Computed values

Formula	Space group	Theory	Atomic volume [Å^3/atom]	lab value
calcite CaCO3	R-3c	PET-OMat-S (machine-learned potential)	13	volume 12.22 Å³/atom (diffraction)